MoVS4 (P-6m2) by GGA-PBEsol (remark: doubtful: it includes the strain energy of another functional's geometry) => ΔEf -1.0 eV atom⁻¹
ordered Mg0.2Zn0.8S0.8Se0.2 (Imm2) by GGA-PBEsol => ΔEf -0.9 eV atom⁻¹
thallium(I) orthoborate (P6_3/m) by LDA => atomic volume 19 Å3/atom [measured: volume = 20.09 Å³/atom (diffraction)]
CaZn3Te4 (P-4m2) by MS-B86bl => electron effective mass m* 0.14 m0
Rh3Sn (Pm-3m) by PBEsol+DMFT => largest persistent d-electron local moment in the paramagnet 0.096 μ_B, largest instantaneous d-shell magnetic moment 1.231 μ_B, effective mass enhancement 1.183
ordered Sn0.25Ge0.75 (P-4m2), -0.5% isotropic strain within the (001) plane by r²SCAN => cell parameter a 4.149 Å, c 5.951 Å, mass density 5.457 g/cm^3, nearest-neighbor distance averaged over all atoms 2.524 Å, d_min(Sn–first shell) 2.615 Å, d_max from Sn to its first coordination shell 2.615 Å
NiAlCu2 (I-4m2) by r²SCAN => electrical resistivity at 300 K 6 uOhm cm
Cu2HgO3 (R-3m) by SevenNet-0 (machine-learned potential) => bulk modulus B 144 GPa
Ba2Se2S (P-1) by GGA-PBEsol (remark: doubtful: the cell and its end members may not have kept one structure) => Ba2Se3–Ba2S3 mixing energy (P-1 endmembers as reference) 30.69 meV/atom
NbNi2Si2 (I4/mmm) by HISS => lowest ω_opt(Γ) (< 0 if imaginary) 168.2 cm⁻¹
ordered In0.25Ga0.75P0.25Sb0.75 (R3m) by r²SCAN => atomic volume 28 Å3/atom
InGa3Sb3As (Pmm2), +0.75% uniaxial strain along [100] by GGA-PBEsol => energy difference ΔE with respect to the unstrained lattice 0.373 meV/atom, stress along the uniaxial loading direction (positive for tension) 0.560 GPa
GaAl5PAs5 (P3m1), +2.4% biaxial strain in the (0001) plane by GGA-PBEsol (remark: doubtful) => average high-frequency dielectric constant 10.13, static refractive index n(0) averaged over directions 3.183
NaAlP2Se6 (C2) by rVV10 => Voigt–Reuss–Hill shear modulus 13.89 GPa, VRH-averaged elastic modulus E 35.45 GPa, Poisson's ratio from the Hill-averaged bulk and shear moduli 0.276
LaAu2Zn2 (I4/mmm), ε_[001] = +0.5%, uniaxial by HSE => lowest ω_opt(Γ) (< 0 if imaginary) 57.60 cm⁻¹
Ta3Al5 (Pmmm) by LDA+SOC => average DOS within approximately ±0.2 eV of the Fermi level 0.498 states/eV per atom
orthorhombic barium indate by HSE => calculated band-gap energy 2.2 eV [measured: optical gap = 2.94 eV (at an unstated temperature, by diffuse reflectance spectroscopy, on a polycrystal)]
CdNbIr2 (P4/mmm) by r²SCAN => mass density 14.89 g/cm^3, nearest-neighbor distance averaged over all atoms 2.762 Å, cell parameter a 2.972 Å, c 7.446 Å, average nearest-neighbor distance at the 12-coordinate Ir site 2.863 Å
TaAu (P4/mmm) by BEEF-vdW => average DOS within approximately ±0.4 eV of the Fermi level 0.802 states/eV per atom, maximum phonon frequency at Γ (simulation cell) 157.8 cm⁻¹
L10 NiFe (P4/mmm), [001]–[100] shear strain: +1.2% by r²SCAN => net magnetization 1.8 μB/atom [measured: unstrained NiFe (alloy, Fm-3m): saturation moment per atom = 1.64 μB (magnetic induction)]
TiWTaC3 (P3m1) by r²SCAN => atomic volume 11 Å3/atom
Zr4Pt4PbGeSn2 (Cm) by optB86b-vdW (remark: doubtful) => electron effective mass m* 0.88 m0
Ra2ZrSnO6 (Fm-3m), +1% isotropic strain within the (001) plane by GGA-PBEsol => energy difference ΔE with respect to the unstrained lattice 2.766 meV/atom, mean biaxial stress (tension positive) 2.946 GPa
TaPd (P4/nmm), +1.5% isotropic strain within the (001) plane by EAM (force field) => energy difference ΔE with respect to the unstrained lattice 2.267 meV/atom, mean biaxial stress (tension positive) 1.448 GPa